* W<sub>5</sub>GeSi<sub>2</sub> [Ima2]: PET-MAD-S 1.6 (machine-learned potential) bulk modulus 250 GPa
* β-Sn3N4 [P63/m]: DFT (r2SCAN) elastic constant C33 274.4 GPa, elastic constant C44 35.83 GPa, Poisson's ratio (Hill average) 0.362, Vickers hardness (empirical estimate) 5.796 GPa, longitudinal speed of sound in a polycrystal 5.490 km/s, transverse speed of sound in a polycrystal 2.556 km/s; vs measured: Sn3N4 (Fd-3m): Vickers hardness = 11 GPa (load 1 N)
* Lu2ZrN2S2 [P-6m2]: vdW-DF-cx (remark: doubtful: it includes the strain energy of another functional's geometry) formation energy -1.8 eV per atom
* Mo3AlC2 [P63/mmc], +2.4% biaxial strain in the (0001) plane: DFT-PBEsol volume 13 Å³ per atom
* PbSnCs<sub>2</sub>Cl<sub>6</sub> [P4/mmm], +2% (001) biaxial strain: DFT-PBEsol lattice constant a 5.679 Å, lattice constant c 11.06 Å, density 3.743 g/cm³, mean distance to the nearest neighbour 3.020 Å, shortest distance from Cs to its first shell of neighbours 3.930 Å, longest distance from Cs to its first shell of neighbours 4.016 Å
* Sb2S3, sheet: DFT-PBEsol theoretical band gap 1.1 eV
* C, sheet, -1% biaxial strain in its plane: hybrid DFT (HSE06) (remark: doubtful) work function 4.2 eV
* Ga<sub>5</sub>InN<sub>6</sub> [R3], +1.6% (11-20) biaxial strain: GFN1-xTB (tight binding) energy relative to the unstrained cell 3.914 meV/atom, mean in-plane stress, positive in tension 2.841 GPa
* SnS [P6<sub>3</sub>mc], at the lattice parameters of PbS: rev-vdW-DF2 lowest optical phonon at the zone centre (negative if imaginary) 35.40 cm⁻¹
* MgO<sub>2</sub> [R-3m]: RPBE theoretical smallest direct gap 2.268 eV; vs measured: MgO2 (Pa-3): optical gap = 4.41 eV (nanostructure, UV-Vis absorption)
* ordered Hf<sub>0.5</sub>Ti<sub>0.5</sub>O<sub>2</sub> [C2]: DFT-PBEsol volume 13 Å³ per atom
* ordered Cd<sub>0.625</sub>Hg<sub>0.375</sub>S<sub>0.5</sub>Se<sub>0.5</sub> [R3m]: DFT-PBE lattice constant a 4.307 Å, lattice constant c 84.51 Å, density 5.900 g/cm³, mean distance to the nearest neighbour 2.619 Å
* Al<sub>8</sub>CoY<sub>2</sub> [P4/mmm], at 10 GPa: DFT-PBE change in volume -9.077 %
* InTi<sub>2</sub>N [P6<sub>3</sub>/mmc], -1.5% axial strain in the [0001] direction: DFT (LDA) density of states within about 0.2 eV of the Fermi level 0.566 states/eV per atom, energy relative to the unstrained cell 1.545 meV/atom, uniaxial stress, positive in tension -2.098 GPa
* Zn<sub>2</sub>HgS<sub>3</sub> [P3m1], +1% (0001) biaxial strain: DFT-PBEsol volume 21 Å³ per atom
* In<sub>2</sub>BiSbTe<sub>6</sub> [R3m], -1% (001) biaxial strain: PBE+D3(BJ) strain normal to the (001) plane 1.328 %
* Ti<sub>5</sub>HfN<sub>6</sub> [C2/m], +1.6% [100] uniaxial strain, lateral dimensions fixed: DFT-PBEsol density of states within about 0.4 eV of the Fermi level 0.405 states/eV per atom, energy relative to the unstrained cell 3.860 meV/atom, uniaxial stress, positive in tension 8.216 GPa
* ReMoS<sub>3</sub>Se [P3m1]: r2SCAN+rVV10 magnetic moment 0.1 μB per atom
* Nb3W4Mo [Cmm2]: DFT-PBE volume 17 Å³ per atom
* Pb<sub>3</sub>CdO<sub>4</sub> [P4mm]: PBE+D3(BJ) volume 19 Å³ per atom
* Ag<sub>2</sub>FI [R-3m]: PET-MAD-S 1.6 (machine-learned potential) (remark: doubtful: it relaxed to a cell whose proportions differ from the given one's by over 8%) bulk modulus 50 GPa
* rhombohedral GeTe: PET-OMat-S (machine-learned potential) elastic constant C44 23.72 GPa, Poisson's ratio (Hill average) 0.228, longitudinal speed of sound in a polycrystal 3.067 km/s, transverse speed of sound in a polycrystal 1.820 km/s, elastic Debye temperature 196.8 K; vs measured: Poisson's ratio = 0.27 (resonant ultrasound spectroscopy at room temperature), longitudinal speed of sound = 2.98 km/s (polycrystal, 300 K, resonant ultrasound), transverse speed of sound = 1.8 km/s (polycrystal, resonant ultrasound spectroscopy), Debye temperature = 166 K (calorimetric, low-temperature limit)
* Na<sub>4</sub>TeO<sub>5</sub> [P-1], +1.2% (001) biaxial strain: DFT-PBEsol volume 13 Å³ per atom; vs measured: unstrained Na4TeO5 (P-1): volume = 11.88 Å³/atom (diffraction)
* SnHg<sub>3</sub>Ca<sub>2</sub> [R-3m]: WC (remark: doubtful: the k-mesh, or the interpolation on it, may be too coarse) density of states within about 0.2 eV of the Fermi level 0.483 states/eV per atom